Simulation summary

When HfZrTi2O8 in P2 is calculated with DFT (r2SCAN), the a-axis length is 4.892 Å, the b lattice parameter is 5.173 Å and the unit-cell parameter c is 5.030 Å.
When Al at the Sn position in zinc blende tin carbide (1 in 16) is calculated with DFT (r2SCAN), the a-axis length is 5.023 Å, the average distance from the dopant site to its 4 nearest neighbors is 2.053 Å and the relative change in volume per atom is -1.648 %.
When Li₃Cl₂I in I4/mmm, No. 139 is calculated with DFT (PBEsol), the a-axis length is 3.883 Å, the unit-cell parameter c is 15.96 Å, the density is 3.017 g/cc, the mean NN distance is 2.508 Å and the min. internuclear distance is 2.394 Å.
Measurements on Cu2SnS3 (Cc) find a = 6.653, b = 11.537, c = 6.665 Å (single crystal, single-crystal X-ray diffraction, on the paper's own axes) and a density of 4.708 g/cm³ (monoclinic, single crystal, X-ray density). When Cu2SnS3 in Cc is calculated with DFT (PBEsol), the a-axis length is 6.589 Å, the b lattice parameter is 11.41 Å, the unit-cell parameter c is 6.612 Å, the density is 4.854 g/cc, the mean NN distance is 2.292 Å and the conventional unit cell angle β is 109.7 °.